Computed values

formula	symmetry	system	experimental value	functional	remark	result
ordered In0.25Ga0.75Te	P3m1, #156	neutral tellurium vacancy (site 1 of 4), periodic cell with 32 atoms	-	PBE+D3(BJ)	-	average displacement of first-nearest-neighbor atoms away from the defect site -0.368 Å; largest displacement of a host atom 0.382 Å
TiZrCN	P4mm, #99	boron-for-carbon substitution (next to 5 Ti and 1 Zr), substitution level 1/8	-	DFT (LDA)	-	DOS near EF (about ±0.4 eV) 0.248 states/eV per atom
B2 CsI	-	-	volume 47.62 Å³/atom (diffraction)	DFT-PBEsol	-	volume per atom 45.9 Å³ per atom
ordered Mg2Ge0.5Si0.5O4	Ima2, #46	neutral oxygen vacancy (site 5 of 6), periodic cell with 28 atoms	-	DFT-PBE	-	average displacement of first-nearest-neighbor atoms away from the defect site 0.022 Å; largest displacement of a host atom 0.035 Å
LaCo2Ge	R-3m, #166	(11-20)-oriented surface, thickness t = 6.1 Å	-	DFT-PBE	-	DOS near EF (about ±0.2 eV) 0.803 states/eV per atom
Cs4HgCdTe2	R-3m	neutral Hg-on-Cd antisite, under -2% of biaxial strain in the (0001) plane ({111} on the underlying cubic axes), 32-atom cell	-	DFT-PBE	-	average displacement of first-nearest-neighbor atoms away from the defect site -0.005 Å; largest displacement of a host atom 0.012 Å
Al2PAs	R3m	(11-20) surface, 11.9 Å film	-	MACE-MPA-0 (machine-learned potential)	-	surface energy σ 0.71 J/m²
NiFe	R-3m, #166	-	NiFe (tetrataenite, P4/mmm): density 8.275 g/cm³ (calculated from cell)	DFT-PBEsol	-	a-axis lattice constant 2.474 Å; unit-cell edge length c 12.20 Å; mass density 8.823 g cm⁻³; mean NN distance 2.474 Å; minimum atomic pair distance r_min 2.474 Å
C54 TiSi2	Fddd	(001) surface, 8.5 Å film	-	MS2	-	DOS near EF (about ±0.2 eV) 0.717 states/eV per atom
WOs2Al	Fm-3m, #225	lead-for-aluminum substitution, substitution level 1/8	-	optB86b-vdW	doubtful: it includes the strain energy of another functional's geometry	energy of substitution 4.53 eV
MgZn2S2Se	P3m1	neutral Mg interstitial, 24-atom cell, from the pure elements	-	DFT-PBE	-	defect formation enthalpy ΔHf 2.00 eV
BaHfN2	R3m	(11-20) surface, 9.1 Å film	-	r²SCAN+rVV10	-	CBM depth below vacuum 2.36 eV